Computed values

Compound; Symmetry; Case; Theory; Remark; Result; observed
ordered Ge0.75Si0.25; R3m; +1.2% shear deformation between [0001] and [11-20]; DFT (PBE); -; lowest optical phonon frequency at Γ (imaginary shown as negative) 68.60 1/cm; -
InSe (indium monoselenide); I4/mcm; lattice fixed to that of InTe; DFT-LDA; -; lowest optical phonon frequency at Γ (imaginary shown as negative) -37.98 1/cm; -
ordered Si0.5Ge0.5; Pmma; (100)-plane biaxial strain: +1.2%; MACE-MPA-0 (machine-learned potential); -; lowest optical phonon frequency at Γ (imaginary shown as negative) 105.9 1/cm; -
Cs2SnI6; Fm-3m; +1% biaxial strain in the (110) plane; PBE+D3; -; lowest optical phonon frequency at Γ (imaginary shown as negative) 14.95 1/cm; -
Ni2GeSi; P21/c; -; MACE-MPA-0 (machine-learned potential); -; lowest optical phonon frequency at Γ (imaginary shown as negative) 96.11 1/cm; -
In2GaSb2Bi; Cm; -; revPBE+D3(BJ); doubtful: the pseudopotential, basis or grid may have caused an error; lowest optical phonon frequency at Γ (imaginary shown as negative) 27.67 1/cm; -
ordered HgS0.5Te0.5; P3m1; -; PET-OMat-S (machine-learned potential); -; lowest optical phonon frequency at Γ (imaginary shown as negative) 18.47 1/cm; -
alpha-quartz silica; -; -; DFT (PBEsol); -; "lowest optical phonon frequency at Γ (imaginary shown as negative) 121.5 1/cm; average ε_∞ 2.482"; electronic permittivity 2.4 (α-quartz)
L10 FePd; P4/mmm; -; DFT (PBEsol); -; lowest optical phonon frequency at Γ (imaginary shown as negative) 174.6 1/cm; -
InGaAl2P4; R3m; -; DFT (PBEsol); -; lowest optical phonon frequency at Γ (imaginary shown as negative) 51.42 1/cm; -
Ir3Al; Pm-3m; -; DFT (r2SCAN); -; lowest optical phonon frequency at Γ (imaginary shown as negative) 98.04 1/cm; -
CdZnSi2O6; R3; -; MACE-MPA-0 (machine-learned potential); -; lowest optical phonon frequency at Γ (imaginary shown as negative) 82.80 1/cm; -
WSeTe; -; 2D slab, strained +4.5% along both in-plane axes; MACE-MPA-0 (machine-learned potential); -; lowest optical phonon frequency at Γ (imaginary shown as negative) 123.0 1/cm; -
MoAl; Cmmm; -; DFT (r2SCAN); -; lowest optical phonon frequency at Γ (imaginary shown as negative) 93.05 1/cm; -
TiSSe; -; sheet, on the lattice of HfSSe; PET-OMat-S (machine-learned potential); -; lowest optical phonon frequency at Γ (imaginary shown as negative) -69.60 1/cm; -
GaSbO4 (gallium antimonate); P3121; -; MACE-MPA-0 (machine-learned potential); -; lowest optical phonon frequency at Γ (imaginary shown as negative) 25.73 1/cm; -
NaCl-type barium sulfide; -; -1% [001] uniaxial strain; DFT (PBEsol); -; "lowest optical phonon frequency at Γ (imaginary shown as negative) 142.8 1/cm; average ε_∞ 5.024"; unstrained BaS (rock-salt, Fm-3m): electronic permittivity 4.64
ordered GeS0.8Se0.2; I4/mmm; -; PET-OMat-S (machine-learned potential); -; lowest optical phonon frequency at Γ (imaginary shown as negative) -127.6 1/cm; -
GeSe; -; sheet; DFT (PBEsol); -; lowest optical phonon frequency at Γ (imaginary shown as negative) 70.71 1/cm; -
cubic strontium titanate; -; (001)-plane biaxial strain: -0.75%; DFT (PBEsol); -; "lowest optical phonon frequency at Γ (imaginary shown as negative) -103.7 1/cm; average ε_∞ 6.339; long-wavelength refractive index n_∞ averaged over polarisation directions 2.518; extraordinary minus ordinary refractive index -0.014"; "unstrained SrTiO3 (cubic perovskite, Pm-3m): electronic permittivity 5.1 (single crystal, ellipsometry); unstrained SrTiO3 (cubic, Pm-3m): refractive index 2.38 (at 656.3 nm); unstrained SrTiO3 (phase not stated): size of the birefringence 0.001 (single crystal, 99% 18O-substituted, ferroelectric, approximate low-temperature maximum, zero field, rotating analyzer)"
Al2CoCu; P4/mmm; -; PET-OMat-S (machine-learned potential); -; lowest optical phonon frequency at Γ (imaginary shown as negative) 148.6 1/cm; -
Ba2CaNb3O9; Cmmm; -; MACE-MPA-0 (machine-learned potential); -; lowest optical phonon frequency at Γ (imaginary shown as negative) -122.7 1/cm; -
Ta2CrMoP4; P3m1; -; PET-OMat-S (machine-learned potential); -; lowest optical phonon frequency at Γ (imaginary shown as negative) 105.0 1/cm; -
GeSn3S5Se3; Pm; -; MACE-MPA-0+D3(BJ) (machine-learned potential); -; lowest optical phonon frequency at Γ (imaginary shown as negative) 26.53 1/cm; -